Benchmark for Mn3O2(BO3) (Pbam)

### Volume
| source | value | notes |
|---|---|---|
| r2SCAN+U | 10.32 Å³/atom | calculated |
| expt. | 9.74 Å³/atom | diffraction |